CoFe (space group P21/m), (010) surface, 4.0 Å film by GGA-PBE -> γ_surf 2.26 J/m²
rhombohedral LuIn₂GaO₆ (space group R3), In_{Ga}⁰, cell size N_atoms = 40 by r²SCAN -> theoretical width of the largest electronic gap close to E_F 2.723 eV, theoretical HOMO-LUMO gap 2.723 eV
RhCo (space group P-6m2), (11-20) surface, 6.5 Å film by LDA -> net spin moment 1.22 μ_B/atom
WReMoS₃Se₃, nanosheet by LDA (remark: doubtful: it includes the strain energy of another functional's geometry) -> formation energy per atom -0.63 eV/atom
monoclinic Bi₇Sb (space group Pm), mid pair by LDA (remark: doubtful) -> density of states N(E) averaged over approximately E_F ± 0.4 eV 0.177 states/eV per atom
SiO2, (100) film, about 10 Å thick by GGA-PBE -> electron affinity 3.99 eV
Sn2SeTe (space group R-3m), (11-20) surface, 6.6 Å film by LDA -> work function Φ 4.62 eV
monoclinic BiSbSeTe₂ (space group C2/m) by PBE+D3(BJ) -> formation energy per atom -0.24 eV/atom
monoclinic ZrNiGeSi (space group Pm), Sb_{Si} (4-fold site), with 25% antimony by GGA-PBEsol -> lattice constant a 6.155 angstrom, b 3.104 angstrom, lattice parameter c 6.733 angstrom, average distance from the impurity site to the 4 nearest atoms 2.563 angstrom, ΔV_atom/V_atom 4.458 %
tetragonal Sr₂ZrTiO₆(100) surface (space group I4/m), 8.4 Å thick by PET-MAD-S 1.6+D3(BJ) (machine-learned potential) -> γ_surf 1.47 J/m²
orthorhombic NiGe (space group Pnma) by GGA-PBEsol -> lattice constant a 5.325 angstrom, b 3.433 angstrom, lattice parameter c 5.740 angstrom, D_calc 8.313 g/cc, ⟨d_NN⟩ 2.324 angstrom, closest atom–atom distance 2.324 angstrom [lab value: a = 5.4, b = 3.45, c = 5.85 Å (powder, X-ray diffraction, on the paper's own axes)]
monoclinic HfPtS₄ (space group P2/m), nanosheet, layer count 2 by LDA (remark: doubtful: the cells may differ in a second way, such as a distortion that only some of them made, so their differences needn't come from the stated change) -> valence band maximum below the vacuum level 6.30 eV